Relaxed structures from a DFT study of Cd on Mo's site in MoTe2 (P63/mmc)

They can include metastable forms and reference structures, such as a clean host or a free molecule. Learned potentials proposed many of the starting structures, and made any amorphous part.

A periodic cell (CdMo17Te36, charge -1, net moment 1 μB), relaxed in DD-RSH-CAM with forces of up to 0.23 eV/Å left:
54
Lattice="10.6266 0 0 5.3133 9.2029 0 0 0 14.1809" pbc="T T T"
Te 1.943 0.826 1.677
Te 5.325 0.99 1.667
Te 10.552 4.346 1.662
Te 8.922 7.194 1.657
Te 12.371 7.196 1.668
Te 3.503 4.071 1.834
Te 7.114 4.088 1.803
Te 5.325 7.179 1.804
Te 8.837 1.006 1.85
Mo 3.666 1.923 3.543
Mo 6.944 1.989 3.544
Cd 11.06 2.311 3.546
Mo 5.331 5.118 3.545
Mo 8.841 5.324 3.546
Mo 12.353 5.287 3.545
Mo 7.263 8.052 3.544
Mo 14.043 8.08 3.545
Mo 10.643 8.198 3.545
Te 8.834 1.006 5.242
Te 3.503 4.07 5.254
Te 7.114 4.088 5.286
Te 5.325 7.178 5.286
Te 1.945 0.825 5.413
Te 5.325 0.989 5.421
Te 10.552 4.346 5.427
Te 8.921 7.194 5.432
Te 12.371 7.194 5.422
Te 3.554 2.053 8.859
Te 7.098 2.05 8.858
Te 10.64 2.053 8.859
Te 5.32 5.117 8.853
Te 8.859 5.119 8.861
Te 12.41 5.119 8.856
Te 7.09 8.181 8.861
Te 10.636 8.189 8.866
Te 14.181 8.191 8.856
Mo 1.79 1.031 10.636
Mo 5.329 1.037 10.637
Mo 8.873 1.034 10.635
Mo 3.557 4.1 10.635
Mo 7.092 4.098 10.635
Mo 10.641 4.106 10.635
Mo 5.324 7.163 10.635
Mo 8.865 7.165 10.635
Mo 12.417 7.167 10.634
Te 7.1 2.05 12.415
Te 3.553 2.052 12.415
Te 10.64 2.054 12.411
Te 5.32 5.116 12.418
Te 8.858 5.117 12.409
Te 12.411 5.119 12.412
Te 7.091 8.181 12.41
Te 10.638 8.184 12.405
Te 14.181 8.189 12.412

A periodic cell (CdMo17Te36, charge +1, net moment 1 μB), relaxed in DD-RSH-CAM:
54
Lattice="10.6266 0 0 5.3133 9.2029 0 0 0 14.1809" pbc="T T T"
Te 8.927 7.197 1.64
Te 1.955 0.795 1.687
Te 5.333 0.988 1.654
Te 10.518 4.372 1.666
Te 5.333 7.15 1.75
Te 12.37 7.19 1.665
Te 7.093 4.101 1.752
Te 3.5 4.07 1.854
Te 8.885 1.036 1.991
Mo 3.664 1.902 3.542
Mo 6.909 2.067 3.542
Mo 5.365 5.136 3.54
Mo 8.733 5.338 3.542
Mo 12.325 5.282 3.546
Mo 7.221 7.968 3.538
Mo 14.104 8.016 3.536
Mo 10.658 8.209 3.542
Cd 11.139 2.361 3.567
Te 8.879 1.039 5.089
Te 3.506 4.07 5.231
Te 7.092 4.103 5.331
Te 5.33 7.15 5.327
Te 1.967 0.782 5.408
Te 5.332 0.987 5.43
Te 10.519 4.387 5.431
Te 8.926 7.199 5.442
Te 12.38 7.2 5.418
Te 7.099 2.049 8.863
Te 3.552 2.052 8.863
Te 10.637 2.051 8.859
Te 5.315 5.115 8.857
Te 8.854 5.118 8.869
Te 12.41 5.119 8.86
Te 7.087 8.178 8.869
Te 10.638 8.189 8.87
Te 14.181 8.193 8.861
Mo 1.783 1.033 10.637
Mo 5.33 1.037 10.637
Mo 8.876 1.036 10.636
Mo 3.555 4.099 10.637
Mo 7.088 4.098 10.638
Mo 10.64 4.099 10.635
Mo 5.321 7.16 10.638
Mo 8.868 7.167 10.637
Mo 12.417 7.168 10.636
Te 7.101 2.049 12.413
Te 3.552 2.051 12.413
Te 10.637 2.051 12.413
Te 5.315 5.113 12.417
Te 8.856 5.116 12.405
Te 12.409 5.117 12.41
Te 7.089 8.178 12.406
Te 10.64 8.185 12.403
Te 14.179 8.191 12.412
